orthorhombic HfScLaO5 (space group Fdd2, no. 43) / r²SCAN / density: 6.79 g/cm³ / energy above competing phases: 45 meV/atom / cohesive energy: 7.37 eV/atom
tetragonal MoLa2O5 (space group P4/m, no. 83) / r²SCAN / bulk modulus: 140 GPa
orthorhombic SnZrBaO5 (space group Amm2, no. 38) / r²SCAN / volume: 14 Å³/atom
rhombohedral Co3CuO4 (space group R-3m, no. 166) / r²SCAN+U / largest atomic moment: 2.37 μB / magnetisation: 0.00 T / lead of parallel spins over the best other order: -83 meV per magnetic atom
rhombohedral InHg4AsSe4 (space group R3m, no. 160) / r²SCAN+rVV10 / shear modulus: 12 GPa / Young's modulus: 35 GPa
orthorhombic GeMo2N4 (space group Cmc21, no. 36) / r²SCAN / formation energy: -0.4 eV/atom
orthorhombic GeSi2O2 (space group P2221, no. 17), NSP calculation / r²SCAN / volume: 17 Å³/atom
rhombohedral Y3CaNa3Te7 (space group R3m, no. 160) / r²SCAN+rVV10 / shear modulus: 21 GPa / Young's modulus: 52 GPa
Pr6CoBr10 (space group P-1) / r²SCAN+rVV10 / shear modulus: 10 GPa / Young's modulus: 26 GPa
rhombohedral Sc2Te3 (space group R-3c, no. 167) / a learned potential, on a structure that the potential relaxed and DFT didn't / volume by a learned potential, on a structure that it relaxed and DFT didn't: 29.50 Å³ per atom / formation energy by a learned potential, on a structure that it relaxed and DFT didn't: -1.374 eV per atom / energy above rivals by a learned potential, on a structure that it relaxed and DFT didn't: 40 meV per atom; vs experiment: Sc2Te3 (Fddd): volume = 29.41 Å³/atom (298 K, diffraction)
HfTiSbSe6 (space group P21/m) / r²SCAN+rVV10 (remark: the magnetic order is undecided) / net magnetic moment: 0.0 μB/atom
tetragonal SnLi2F6 (space group P42/mnm, no. 136) / r²SCAN+U+rVV10 / volume: 11 Å³/atom
monoclinic ScPS4 (space group C2/m, no. 12) / diffusion Monte Carlo on cohesion (with LDA's fixed nodes) / cohesive energy by diffusion Monte Carlo: 4.21 eV per atom
LaNiB (space group P21/c) / r²SCAN / volume: 17 Å³/atom
orthorhombic TiFe2Si (space group Pnma, no. 62) / r²SCAN / largest atomic moment: 2.28 μB / magnetisation: 0.79 T / size of the spin polarisation at Fermi level: 9 % / lead of parallel spins over the best other order: 6 meV per magnetic atom
orthorhombic Nb2SnO7 (space group Pnma, no. 62) / r²SCAN+rVV10 / net magnetic moment: 0.0 μB/atom
monoclinic AlGa2Ho4Si2 (space group C2/m, no. 12) / r²SCAN / density: 7.66 g/cm³ / energy above competing phases: 33 meV/atom / states at Fermi level: 0.54 per eV per atom
monoclinic RuNi3Sb3 (space group P21, no. 4) / GGA-PBEsol / density: 9.47 g/cm³ / states at Fermi level: 0.54 per eV per atom
orthorhombic NbHfLaO5 (space group Pca21, no. 29) / r²SCAN / volume: 14 Å³/atom
Fe21Al8O40 (space group P1) / r²SCAN+U / volume: 11 Å³/atom
tetragonal InCo2Th2 (space group P4/mbm, no. 127) / r²SCAN / net magnetic moment: 0.0 μB/atom
orthorhombic SrF2(111) (space group Amm2, no. 38) / r²SCAN (remark: perhaps lowered by a distortion) / surface energy: 0.7 J/m2; vs experiment: SrF2 (Fm-3m): surface energy = 0.42 J/m² (single crystal, (111) face, cleavage)
monoclinic Hf2AgSe4 (space group P2/m, no. 10) / r²SCAN+rVV10 / formation energy: -1.3 eV/atom
tetragonal SnZn2Co(001) (space group P42/mnm, no. 136), NSP calculation / GGA-PBEsol / surface energy: 1.2 J/m2